Task: estimate the PET-OMAD-S+D3(BJ) (machine-learned potential) result for a tungsten dopant on a rhenium site in BaSrLiReO6 [F-43m, cubic] (site fraction 1/4).
Answer: energy of substitution -1.2 eV

Q: What does DFT (LDA) give for a neutral vacant cadmium site in Cd2SnO4 [Fd-3m, cubic] (28-site supercell)?
A: The total spin moment per cell is 1.995 μ_B and the max. atomic spin moment ms is 0.151 μ_B.

Task: estimate the DFT-PBEsol result for a neutral Cu interstitial in NaInO2 [R-3m] (28-atom cell, from the pure elements).
Answer: E_form 3.8 eV

Task: estimate the DFT (LDA) result for a sheet of Bi5SbTe2Se7.
Answer: EA 5.2 eV

Q: What does DFT-PBEsol give for a neutral vacant tin site in cubic antiperovskite Ca3SnO (35-atom supercell, referenced to the pure elements)?
A: The E_form is 4.2 eV.

Experimentally, MoSe2 (P63/mmc) has a = 3.285, c = 12.921 Å (2H, XRD).
Q: What does r2SCAN+D3(BJ) give for 2H-MoSe2 [P63/mmc]?
A: The unit-cell parameter a is 3.302 Å and the lattice constant c is 13.00 Å.

Task: estimate the DFT (LDA) result for CoAgSb2 [P-3m1, trigonal].
Answer: lowest zone-center optical phonon frequency (negative if imaginary) 94.16 cm⁻¹

Q: What does HSE06@PBE give for GaAlN2 [Pmc2_1, orthorhombic]?
A: The theoretical largest eigenvalue gap in the neighborhood of the Fermi level is 4.132 eV and the theoretical energy gap between occupied and unoccupied states is 4.132 eV.

Task: estimate the DFT (LDA) result for the (010) surface of marcasite FeTe2 [Pnnm] (6.1 Å film) (remark: doubtful).
Answer: N(E) within ~0.2 eV of EF 0.934 states/eV per atom

Task: estimate the HSE06+D3(BJ)-ATM result for Mg3ZnO4 [R-3m, rhombohedral].
Answer: theoretical E_gap 4.9 eV

Q: What does DFT-PBEsol give for B20 NiSi(001) [P2_13, cubic] (t_film = 11.2 Å)?
A: The DOS at EF is 0.320 states/eV per atom.

Q: What does DFT-PBE give for InSc2BN4(010) [Cm, monoclinic] (t_film = 8.6 Å) (remark: doubtful: the cells may differ in a second way, such as a distortion that only some of them made, so their differences needn't come from the stated change)?
A: The ionization potential (IP) is 4.0 eV.

Q: What does PET-MAD-S 1.6 (machine-learned potential) give for Ti4CN [Cmmm, orthorhombic]?
A: The formation enthalpy is -1.1 eV per atom.

Q: What does WC give for neutral silicon on the germanium site in GeSi2O6 [C2, monoclinic] (36-atom supercell, referenced to the pure elements) (remark: doubtful: it includes the strain energy of another functional's geometry)?
A: The E_form is -3.7 eV.

Task: estimate the optB88-vdW result for a boron dopant on a carbon site (site 1 of 4) in Nb2CN [Pm, monoclinic] (B doping level: 12.5%).
Answer: N(E) within ~0.4 eV of EF 0.360 states/eV per atom

Task: estimate the DFT-PBE result for PtFeCo3Ni3 [C2/m, monoclinic].
Answer: N(E) within ~0.4 eV of EF 1.051 states/eV per atom, spin polarization P close to the Fermi level -58.85 % and max. atomic spin moment ms 2.807 μ_B

Task: estimate the HSE06@PBE result for the (100) surface of HfSnS4 [P21] (18.6 Å film).
Answer: ionization potential (IP) 7.0 eV

Q: What does DFT-PBE give for Sc3In2GaN6 [R3, rhombohedral]?
A: The average electron effective mass is 0.20 m0.

Q: What does DFT (LDA) give for tetragonal SrTiO3(100) [I4/mcm, tetragonal] (t_film = 5.4 Å)?
A: The surface formation energy is 1.2 J m-2.

Task: estimate the DFT-PBEsol result for In2SbBi(010) [P2_1/m, monoclinic] (t_film = 4.8 Å) (remark: doubtful: the cells may differ in a second way, such as a distortion that only some of them made, so their differences needn't come from the stated change).
Answer: surface formation energy 0.4 J m-2

Q: What does DFT-PBEsol give for wurtzite MgSe(10-10) (t_film = 14.6 Å)?
A: The surface formation energy is 0.5 J m-2.

Q: What does DFT-PBEsol give for a (110) film of HgSe (about 9 Å thick, with S for the outermost Se)?
A: The ionization potential (IP) is 5.5 eV.

Q: What does HSE06@PBE give for an ultrathin sheet of Bi3SbTe6 [Cm, monoclinic] (2L)?
A: The ionization potential (IP) is 5.0 eV.

Task: estimate the DFT-PBE result for neutral tin on the germanium site in Sn4C3Ge [R3m, rhombohedral] (32-atom supercell, referenced to the pure elements).
Answer: E_form 0.8 eV